{"compound": "K2NiF4-type Rb2ZnF4", "method": "rSCAN", "remark": "doubtful: it includes the strain energy of another functional's geometry", "energy of formation [eV per atom]": -2.84}
{"compound": "NbWS3Te", "space_group": "P3m1, no. 156", "method": "rVV10", "elastic constant C33 [GPa]": 65.67, "elastic constant C44 [GPa]": 8.90, "Poisson's ratio (Hill average)": 0.280}
{"compound": "KAuGe2", "space_group": "P4/mmm, no. 123", "method": "SevenNet-0 (machine-learned potential)", "volume [Å³ per atom]": 40.5}
{"compound": "Rb2Sr2AsSb", "space_group": "P4mm", "method": "PET-MAD-S 1.6 (machine-learned potential)", "volume [Å³ per atom]": 42.5}
{"compound": "LaCl", "space_group": "C2/m, no. 12", "method": "rVV10", "density of states within about 0.4 eV of the Fermi level [states/eV per atom]": 1.160, "highest zone-centre vibration of the computed cell [cm⁻¹]": 227.0}
{"compound": "Mg3IrAu2", "space_group": "P4/mmm, no. 123", "method": "PBEsol", "elastic constant C33 [GPa]": 122.0, "elastic constant C44 [GPa]": 67.48, "Drude plasma energy (mean over directions) [eV]": 6.219, "Drude plasma energy (in the basal plane) [eV]": 5.998, "Drude plasma energy (along c) [eV]": 6.639, "resistivity times mean free path, ρλ (mean over directions) [10⁻¹⁶ Ω m²]": 12.41}
{"compound": "As2Se3", "space_group": "C2/m, no. 12", "system": "[100] axis strained uniaxially by +3%", "method": "HSE06+D3(BJ)", "remark": "without LO-TO splitting", "top optical phonon [cm⁻¹]": 264}
{"compound": "zinc-blende BP", "space_group": "F-43m", "system": "-2.4% biaxial strain in the (111) plane", "method": "GFN1-xTB (tight binding)", "volume [Å³ per atom]": 11.5, "expt.": "unstrained BP (F-43m): volume = 11.77 Å³/atom (diffraction)"}
{"compound": "GeSn3O8", "space_group": "Pmmm, no. 47", "system": "in the HfSn3O8 lattice", "method": "HSE06", "theoretical smallest direct gap [eV]": 1.896}
{"compound": "Ba3SrCl4Br4", "space_group": "I4mm, no. 107", "method": "WC", "remark": "doubtful: it includes the strain energy of another functional's geometry", "energy of formation [eV per atom]": -2.47}
{"compound": "Mo4CuGa", "space_group": "I422, no. 97", "method": "r2SCAN", "density [g/cm³]": 9.629, "mean distance to the nearest neighbour [Å]": 2.467, "lattice constant a [Å]": 5.982, "lattice constant c [Å]": 4.983, "mean distance from the Mo site to its 15 nearest neighbours [Å]": 2.942}
{"compound": "CrSbF6", "space_group": "R-3", "method": "TM", "theoretical band gap [eV]": 2.11}
{"compound": "Rh2ZnAl", "space_group": "Fm-3m, no. 225", "system": "[001] axis strained uniaxially by -1%", "method": "r2SCAN", "density of states within about 0.2 eV of the Fermi level [states/eV per atom]": 0.264, "mean Fermi velocity [10⁵ m/s]": 8.199, "energy relative to the unstrained cell [meV/atom]": 0.979, "uniaxial stress, positive in tension [GPa]": -2.421}
{"compound": "YSc6GaN8", "space_group": "Cmmm, no. 65", "method": "PET-MAD-S 1.6 (machine-learned potential)", "remark": "without LO-TO splitting", "top optical phonon [cm⁻¹]": 640}
{"compound": "TaNbWCu", "space_group": "P4mm, no. 99", "method": "PBEsol", "resistivity at 300 K [μΩ cm]": 27.6}
{"compound": "HfZrGe2O8", "space_group": "Cmmm", "method": "OFR2", "remark": "doubtful: it includes the strain energy of another functional's geometry", "energy of formation [eV per atom]": -2.57}